Task: estimate the DFT-PBEsol result for Ta₂CAl in R-3m.
Answer: D_calc 11.52 g cm⁻³, average distance from each atom to its closest neighbor 2.344 Å, length of lattice vector a 3.080 Å, c 21.11 Å and mean Al-site bond distance (CN = 12) 2.991 Å
Measurements on Ta2CAl (P63/mmc) find a density of 11.82 g/cm³ (theoretical density from lattice parameters).

Task: estimate the PET-OMat-S (machine-learned potential) result for ordered Cd₀.₂₅Zn₀.₇₅S in Pm (-1.6% (100) biaxial strain).
Answer: E(ε) − E(0) 4.334 meV/atom and mean in-plane stress σ∥ (positive = tensile) -2.054 GPa

Task: estimate the HSE06@PBE result for SnGe₄Si₇ in Cm (+2.25% axial strain in the [010] direction).
Answer: calculated Eg 0.80 eV

Q: What does LAK give for Sn₂CoMn in Fm-3m (biaxially strained by -2.4% in the (111) plane, cell otherwise fixed) (remark: not the ground state)?
A: The magnetic moment per atom is 0.89 μB per atom.

Q: What does rSCAN give for InAgRb₂F₆ in Fm-3m (remark: doubtful)?
A: The directionally averaged hole effective mass (harmonic mean) is 2.136 m₀.

Q: What does DFT (r2SCAN) give for Os₂Sc in P6₃/mmc (+0.5% axial strain in the [1-100] direction)?
A: The electronic DOS in a window of about ±0.4 eV centered on the Fermi energy is 0.846 states/eV per atom.

Q: What does rev-vdW-DF2 give for Sn₃W₂S₅Se₅ in P3m1?
A: The D_calc is 6.290 g cm⁻³, the average distance from each atom to its closest neighbor is 2.575 Å, the length of lattice vector a is 3.600 Å, the c is 30.09 Å and the mean W-site bond distance (CN = 6) is 2.513 Å.

Task: estimate the LAK result for B2 GaCo (-3% (001) biaxial strain).
Answer: volume 11.8 Å³/atom
Measurements on unstrained GaCo (Pm-3m) find a volume of 11.92 Å³/atom (diffraction).